First-principles data

Pb$_3$SnS$_4$ [Pmn2$_1$] by PET-MAD-S 1.6 (machine-learned potential) => average volume per atom 26.7 Å³/atom
HfZrTiN$_3$ [P2$_1$/m] by PET-MAD-S 1.6 (machine-learned potential) => average volume per atom 11.1 Å³/atom
Ce$_2$MnIr$_2$ [C2/m] by PET-OMat-S (machine-learned potential) => average volume per atom 20.6 Å³/atom
V$_2$CoMg [F-43m] by BEEF-vdW => average volume per atom 13.9 Å³/atom
Ti6SiC2 [P-6] by MS-B86bl => average volume per atom 13.0 Å³/atom
ordered Rb$_{0.5}$Li$_{1.5}$S [C2/m] by PBEsol => average volume per atom 20.1 Å³/atom
TaVS$_5$ [P-1] by PET-OMAD-S (machine-learned potential) => average volume per atom 18.4 Å³/atom
PtSn2Nb2S10 [P-3m1], at 2 GPa by rev-vdW-DF2 => average volume per atom 19.7 Å³/atom
Nb4GaC2P [P-6m2], at 3 GPa by PET-OMat-S (machine-learned potential) => average volume per atom 14.1 Å³/atom
C4H8N3O4P [P1], at 3 GPa by r2SCAN+D3(BJ) => average volume per atom 8.2 Å³/atom [measured: C4H8N3O4P (P1) at ambient pressure: volume = 9.61 Å³/atom (293 K, diffraction)]
S$_2$As$_2$O$_9$ [P2$_1$/c], P = 1.5 GPa by r2SCAN+D3(BJ)+SOC => average volume per atom 12.9 Å³/atom [measured: S2As2O9 (P21/c) at ambient pressure: volume = 14.13 Å³/atom (diffraction)]
MoPt$_3$ [P6$_3$/mmc] by PET-OMat-S (machine-learned potential) => average volume per atom 15.5 Å³/atom